1. beta-PbO (Pbcm): LDA volume 18.2 Å³/atom [expt.: volume 19.08 Å³/atom (diffraction)]
2. TiO2-B: PET-OMat-S (machine-learned potential) volume 12.2 Å³/atom [expt.: TiO2 (P42/mnm): volume 10.38 Å³/atom (diffraction)]